Simulation summary

compound, symmetry, system, expt., functional, remark, V/N [Å3/atom]
TiSiO4, F-43m, -, -, PBE, -, 21
AlTlSiO4, P6_3, -, AlTlSiO4 (P21/c): volume 15.04 Å³/atom (diffraction), PBE, -, 16
Mg3CdCu4O8, Pm, -, -, MACE-MPA-0 (machine-learned potential), -, 13
CrMgNaF6, P321, -, -, PBE+U, -, 12
rutile VO2, P42/mnm, -, volume 9.77 Å³/atom (diffraction), SevenNet-l3i5 (machine-learned potential), doubtful: it relaxed to a cell whose proportions differ from the given one's by over 8%, 10
MgCu2-type W2Zr, -, -, volume 18.40 Å³/atom (diffraction), r2SCAN, -, 19
SnNi2Li, Fm-3m, -, volume 13.25 Å³/atom (diffraction), r2SCAN, -, 13
ordered InP0.5As0.5, P-4m2, -, -, PET-OMat-S (machine-learned potential), -, 28
Sn3Ag2Au, Fmm2, -3% uniaxial strain along [100], -, MS2, -, 21
GeSiO4, P2, -, -, PBEsol, -, 13
ordered Ge0.25Si0.75O2, P2/m, -, -, PET-OMAD-S (machine-learned potential), -, 8
Sn6Ge3Si, R3m, +1.6% biaxial strain in the (0001) plane, -, MACE-MPA-0 (machine-learned potential), -, 31
ordered In0.5Al0.5Sb, Cm, +2% uniaxial strain along [001], -, MACE-MPA-0 (machine-learned potential), -, 33
Mg3Pb5S7Se, R3m, -0.8% biaxial strain in the (0001) plane, -, PBEsol, -, 23
Se, Pm-3m, -, Se (P21/c): volume 30.28 Å³/atom (diffraction), PBE+D3(BJ), -, 22
Ti2SrBaO6, Cm, +3% biaxial strain in the (001) plane, -, rigid-ion Morse (force field), doubtful, 13